First-principles data

Compound & Symmetry & System & Theory & Result & experiment \\
\hline
tetragonal AlInTe₂ & No. 140 & - & PBEsol & D_calc 5.700 g/cm³; avg. NN distance r_NN 2.822 Å; cell parameter a 8.324 Å; c-axis length 6.676 Å; mean bond length between the Te site and its 2 nearest neighbours 2.649 Å & - \\
tetragonal Al₂Zn₄TiSc & No. 123 & - & r2SCAN & D_calc 5.456 g/cm³; avg. NN distance r_NN 2.705 Å; cell parameter a 4.494 Å; c-axis length 6.153 Å; mean bond length between the Zn site and its 14 nearest neighbours 2.904 Å & - \\
monoclinic Al₂Ga₂AsSb₃ & No. 8 & - & r2SCAN & D_calc 4.785 g/cm³; avg. NN distance r_NN 2.568 Å; cell parameter a 14.15 Å; b 4.266 Å; c-axis length 7.399 Å; interaxial angle β in the conventional cell 100.1 degrees & - \\
epsilon-Mn₄N & - & uniaxial strain ε = +0.5% along [001] & r2SCAN & D_calc 6.130 g/cm³; avg. NN distance r_NN 2.156 Å; minimum first-shell distance around Mn 1.988 Å; longest Mn bond length in the first coordination shell 2.822 Å; average Poisson strain -0.176 % & unstrained Mn4N (Pm-3m): density 6.789 g/cm³ (X-ray density) \\
rhombohedral Zn₃BaSi & No. 160 & - & r2SCAN & D_calc 5.213 g/cm³; avg. NN distance r_NN 2.656 Å; cell parameter a 6.619 Å; c-axis length 9.105 Å; mean bond length between the Zn site and its 4 nearest neighbours 2.557 Å & - \\
orthorhombic Hf₂Br₅Cl & No. 38 & - & r2SCAN+D3(BJ) & D_calc 5.470 g/cm³; avg. NN distance r_NN 2.621 Å; cell parameter a 6.131 Å; b 11.73 Å; c-axis length 6.685 Å; avg. distance from Hf to its 8 NNs 2.751 Å & - \\
Ag2ZnGeSe4 & I-42m & - & r2SCAN & D_calc 5.597 g/cm³; avg. NN distance r_NN 2.465 Å; cell parameter a 5.628 Å; c-axis length 12.55 Å; avg. distance from Se to its 4 NNs 2.537 Å & - \\
tetragonal Lu₂N & No. 141 & - & r2SCAN & D_calc 10.82 g/cm³; avg. NN distance r_NN 2.349 Å; cell parameter a 4.685 Å; c-axis length 10.18 Å; mean bond length between the Lu site and its 3 nearest neighbours 2.357 Å & - \\
orthorhombic HfScLuC₂ & No. 44 & - & r2SCAN & D_calc 8.740 g/cm³; avg. NN distance r_NN 2.312 Å; avg. distance from Sc to its 4 NNs 2.361 Å; avg. distance from Lu to its 4 NNs 2.384 Å & - \\
hexagonal AlHf₄C₂Se & No. 187 & - & r2SCAN & D_calc 10.80 g/cm³; avg. NN distance r_NN 2.429 Å; cell parameter a 3.350 Å; c-axis length 13.35 Å; mean bond length between the Al site and its 6 nearest neighbours 3.004 Å & - \\
trigonal AlGa₅N₆ & No. 156 & - & r2SCAN & D_calc 5.671 g/cm³; avg. NN distance r_NN 1.931 Å; cell parameter a 3.165 Å; c-axis length 15.51 Å; mean bond length between the N site and its 4 nearest neighbours 1.939 Å & - \\
monoclinic Sn₃ZnPb₂S₆ & No. 12 & - & PBEsol & D_calc 6.109 g/cm³; avg. NN distance r_NN 2.619 Å; cell parameter a 17.84 Å; b 4.069 Å; c-axis length 8.133 Å; interaxial angle β in the conventional cell 108.7 degrees & - \\
alpha-TiNBr & No. 59 & - & r2SCAN+D3(BJ) & D_calc 4.317 g/cm³; avg. NN distance r_NN 2.199 Å; cell parameter a 3.353 Å; b 3.919 Å; c-axis length 8.301 Å; mean bond length between the Ti site and its 4 nearest neighbours 2.004 Å & a = 3.349, b = 3.927 Å (quoted experiment, on the paper's own axes) \\
cubic Y₃La & No. 221 & - & PBEsol & D_calc 5.283 g/cm³; avg. NN distance r_NN 3.559 Å; cell parameter a 5.033 Å; avg. distance from La to its 12 NNs 3.559 Å; avg. distance from Y to its 12 NNs 3.559 Å & - \\
tetragonal CdZn₂MgCa & No. 119 & - & r2SCAN & D_calc 4.699 g/cm³; avg. NN distance r_NN 2.733 Å; cell parameter a 4.268 Å; c-axis length 11.94 Å; mean bond length between the Cd site and its 4 nearest neighbours 2.770 Å & - \\
Mg2LaSc3Zr2O2 & Fmmm & - & r2SCAN & D_calc 4.631 g/cm³; avg. NN distance r_NN 2.445 Å; cell parameter a 8.863 Å; b 9.174 Å; c-axis length 9.469 Å; avg. distance from Sc to its 2 NNs 2.198 Å & - \\
rhombohedral AuMg₂N & No. 160 & - & r2SCAN & D_calc 7.555 g/cm³; avg. NN distance r_NN 2.297 Å; cell parameter a 3.166 Å; c-axis length 19.72 Å; mean bond length between the Mg site and its 3 nearest neighbours 2.101 Å & - \\
monoclinic In₂Al₂ZnCdO₈ & No. 8 & - & HSE06 & D_calc 5.996 g/cm³; avg. NN distance r_NN 1.925 Å; cell parameter a 10.45 Å; b 6.234 Å; c-axis length 6.101 Å; interaxial angle β in the conventional cell 124.8 degrees & - \\
Mg3Sc4Cu & P4/mmm & - & r2SCAN & D_calc 3.014 g/cm³; avg. NN distance r_NN 3.019 Å; cell parameter a 3.316 Å; c-axis length 15.85 Å; mean bond length between the Cu site and its 8 nearest neighbours 2.801 Å & - \\
tetragonal Ba₂P & No. 141 & - & r2SCAN & D_calc 3.458 g/cm³; avg. NN distance r_NN 3.156 Å; cell parameter a 6.464 Å; c-axis length 14.05 Å; mean bond length between the Ba site and its 3 nearest neighbours 3.220 Å & - \\
CuAu-ordered AlCuSe₂ & No. 115 & - & r2SCAN & D_calc 4.782 g/cm³; avg. NN distance r_NN 2.409 Å; cell parameter a 3.913 Å; c-axis length 5.636 Å; mean bond length between the Se site and its 4 nearest neighbours 2.411 Å & AlCuSe2 (chalcopyrite, I-42d): density 4.69 g/cm³ (298 K) \\
tetragonal CdSiSb₂ & No. 122 & - & r2SCAN & D_calc 5.255 g/cm³; avg. NN distance r_NN 2.652 Å; cell parameter a 6.347 Å; c-axis length 12.05 Å; mean bond length between the Sb site and its 4 nearest neighbours 2.707 Å & - \\
trigonal Nb₃TaC₂As₂ & No. 156 & - & r2SCAN & D_calc 9.173 g/cm³; avg. NN distance r_NN 2.337 Å; cell parameter a 3.341 Å; c-axis length 11.86 Å; mean bond length between the As site and its 6 nearest neighbours 2.672 Å & - \\
tetragonal Al₅NiRu₄ & No. 123 & - & r2SCAN & D_calc 7.639 g/cm³; avg. NN distance r_NN 2.557 Å; cell parameter a 2.980 Å; c-axis length 14.63 Å; mean bond length between the Ni site and its 8 nearest neighbours 2.545 Å & - \\
Zr2FeZn3 & R-3m & - & PBEsol & D_calc 7.794 g/cm³; avg. NN distance r_NN 2.672 Å; cell parameter a 5.069 Å; c-axis length 12.48 Å; mean bond length between the Fe site and its 6 nearest neighbours 2.543 Å & - \\
hexagonal RhSrAs & No. 194 & - & r2SCAN & D_calc 6.357 g/cm³; avg. NN distance r_NN 2.719 Å; cell parameter a 4.182 Å; c-axis length 9.156 Å; mean bond length between the Rh site and its 3 nearest neighbours 2.414 Å & - \\
orthorhombic Ag₃Pt₃Mo₂ & No. 38 & - & r2SCAN & D_calc 14.27 g/cm³; avg. NN distance r_NN 2.699 Å; cell parameter a 4.551 Å; b 5.632 Å; c-axis length 9.993 Å; mean bond length between the Pt site and its 12 nearest neighbours 2.832 Å & - \\
MgAg2PbS4 & P-42m & - & r2SCAN & D_calc 4.849 g/cm³; avg. NN distance r_NN 2.492 Å; cell parameter a 5.750 Å; c-axis length 5.959 Å; mean bond length between the Pb site and its 4 nearest neighbours 2.549 Å & - \\
hexagonal GaAg₂Ti & No. 194 & - & r2SCAN & D_calc 8.015 g/cm³; avg. NN distance r_NN 2.684 Å; cell parameter a 4.369 Å; c-axis length 8.355 Å; mean bond length between the Ag site and its 11 nearest neighbours 2.799 Å & - \\
orthorhombic CdSe & No. 59 & - & r2SCAN & D_calc 5.064 g/cm³; avg. NN distance r_NN 2.640 Å; cell parameter a 4.348 Å; b 13.44 Å; c-axis length 6.444 Å; mean bond length between the Cd site and its 4 nearest neighbours 2.666 Å & CdSe (hexagonal, P63mc): density 5.672 g/cm³ (single crystal) \\
tetragonal SnGeTe₄ & No. 112 & - & PBEsol & D_calc 5.680 g/cm³; avg. NN distance r_NN 2.640 Å; cell parameter a 6.021 Å; c-axis length 11.32 Å; avg. distance from Te to its 2 NNs 2.697 Å & - \\
rhombohedral NbLu₂LiO₆ & No. 146 & - & PBEsol & D_calc 7.282 g/cm³; avg. NN distance r_NN 2.006 Å; cell parameter a 5.426 Å; c-axis length 14.64 Å; mean bond length between the Lu site and its 3 nearest neighbours 2.176 Å & - \\